| crystal | space group | system | experimental value | theory | remark | result |
|---|---|---|---|---|---|---|
| rutile-type ZrO2 | P42/mnm | (001) surface, 8.1 Å film | bulk ZrO2 (phase not stated): band gap 5.8 eV | PBEsol | - | calculated VBM–CBM gap 3.04 eV |
| α-Ga$_{2}$O$_{3}$ | R$\bar{3}$c | - | band gap 5.1 eV (α, corundum) | HSE06@PBE | - | calculated widest gap in the density of states around E$_{F}$ 4.428 eV; calculated gap between the highest occupied and lowest unoccupied levels 4.428 eV |
| SnSeTe | - | As dopant on a Se site in a sheet, with 14.3% arsenic | - | r²SCAN | doubtful | vacuum work function 5.05 eV |
| rock-salt SnSe | Fm-3m | neutral Se-on-Sn antisite, 32-atom cell | - | LDA | - | calculated gap between the highest occupied and lowest unoccupied levels 0.000 eV |
| Lu2PtCoSb2 | R3m | - | - | PBEsol | - | length of lattice vector a 4.462 Å; unit-cell edge length c 21.86 Å; mass density 11.21 g cm⁻³; average nearest-neighbor distance 2.668 Å; average distance between Co and its 8 nearest neighbours 2.683 Å |
| monoclinic Sr$_{2}$ZnWO$_{6}$ | - | (010) slab, slab thickness = 5.6 Å | - | r²SCAN | - | calculated VBM–CBM gap 3.47 eV |
| Sr$_{3}$HfTaNbO$_{9}$ | Amm2 | - | - | rSCAN | - | DOS near E$_{F}$ (about ±0.4 eV) 0.188 states/eV per atom |
| delafossite CuInO2 | R-3m | neutral In-on-Cu antisite, under -2% of biaxial strain in the (0001) plane, 28-atom cell, from the pure elements | - | PBE+D4 | doubtful: it includes the strain energy of another functional's geometry | E$_{f}$ -0.25 eV |
| In$_{2}$Ga$_{4}$SeS$_{5}$ | - | neutral vacancy on the Ga sublattice (site 3 of 4) in a sheet, pure-element reservoirs, 36-atom supercell | - | LDA | doubtful: it includes the strain energy of another functional's geometry | E$_{f}$ 2.60 eV |
| HfZrTi$_{2}$O$_{8}$ | Pmm2 | P dopant on an O site (site 4 of 8), 1/16 substitution | - | PBE | - | total magnetization of the cell 1 μB; largest atomic spin magnetic moment 0.453 μB |
| zircon-type HfSiO$_{4}$ | - | - | volume 10.73 Å³/atom (diffraction) | PBE | - | average volume per atom 11.1 Å^3/atom |
| Al$_{4}$N$_{3}$P | P3m1 | C dopant on a N site (site 3 of 3), with 16.7% carbon | - | WC | - | DOS near E$_{F}$ (about ±0.4 eV) 0.104 states/eV per atom |
| β-MnB | - | (001) slab, slab thickness = 6.1 Å | - | PBEsol | - | magnetic moment 0.79 μB/atom |
| Pb3Sn | P63/mmc | (0001) surface, 8.5 Å film | - | CHGNet 0.3.0 (machine-learned potential) | - | surface energy per unit area 0.18 J m⁻² |
| Nb$_{2}$C | P$\bar{3}$m1 | (11$\bar{2}$0) slab, slab thickness = 7.8 Å | - | PBEsol | - | vacuum work function 3.43 eV |
| Y$_{3}$NbO$_{7}$ | Cmcm | - | - | r²SCAN | doubtful | conduction-band effective mass 1.89 mₑ |